Simulation summary

Formula	Space group	Case	measured	Theory	Remark	Result
cubic caesium hexafluoroaluminate (110) surface	-	slab thickness = 9.8 Å	-	r²SCAN	-	mean nearest-neighbour distance 2.161 Å; slab thickness between the outermost nuclei 8.759 Å; minimum nearest-neighbour distance 1.784 Å
GeSiO4	Cmmm, No. 65	Ga_Ge center, +1.6% (001) epitaxial strain ({001} in tetragonal indexing), dopant fraction 1/4	-	GGA-PBE	-	energy of substitution 1.00 eV
Sn2SeTe (11-20) surface	R-3m, No. 166	slab thickness = 8.7 Å	-	LAK	doubtful: it includes the strain energy of another functional's geometry	surface energy γ 0.02 J/m2
Zr4C3N	Pm-3m, No. 221	-	-	MACE-MPA-0 (machine-learned potential)	-	incompressibility 269 GPa
Pt2SSeTe2	P3m1, No. 156	sheet, 2L	-	GGA-PBEsol	-	density of electronic states g(E) within roughly 0.2 eV on either side of the Fermi level 0.299 states/eV per atom
hcp iridium (11-20) surface	P63/mmc, No. 194	slab thickness = 5.5 Å	-	SevenNet-l3i5 (machine-learned potential)	-	surface energy γ 2.54 J/m2
tetragonal WSi2	I4/mmm	(101) surface, 12.0 Å film	-	GGA-PBEsol	-	density of electronic states g(E) within roughly 0.2 eV on either side of the Fermi level 0.438 states/eV per atom
PtNi2CuAl6	P3m1	Sn substituting for Al (next to 6 Ni), 1 in 18	-	PET-MAD-S 1.6 (machine-learned potential)	-	energy of substitution 1.23 eV
Ge2SSe	Pmn21	As substituting for S, 12.5% As	undoped Ge2SSe (alloy, Pnma): band gap 1.28 eV (optical absorption)	optB88-vdW	-	calculated largest eigenvalue gap in the neighborhood of the Fermi level 0.982 eV; calculated E_LUMO − E_HOMO 0.000 eV
TiZrNTe2	R3m	sheet, 1 layer	-	PBE+D3(BJ)	doubtful	work function 4.33 eV
rhombohedral bismuth(III) iodide	-	-	-	DFT-LDA	-	direction-averaged hole mass mh (harmonic mean) 1.142 m_e
TaWS4	C2/m, No. 12	sheet, 2L	-	GGA-PBE	-	work function 5.82 eV
calcium subnitride (Ca2N)	-	(11-20) film, ≈9 Å thick, Ca → Ba substitution at the outermost Ca sites	-	GGA-PBEsol	-	density of electronic states g(E) within roughly 0.2 eV on either side of the Fermi level 0.354 states/eV per atom
Pt3Se2S4	-	sheet	-	HSE06@PBE	-	valence band maximum below the vacuum level 6.59 eV
Zn2GeSiN4	Pc, No. 7	-	-	r2SCAN0	-	calculated bandgap energy 4.85 eV
polar orthorhombic zirconium(IV) oxide (100) surface	-	slab thickness = 8.0 Å	-	HSE06@PBE	-	valence band maximum below the vacuum level 8.37 eV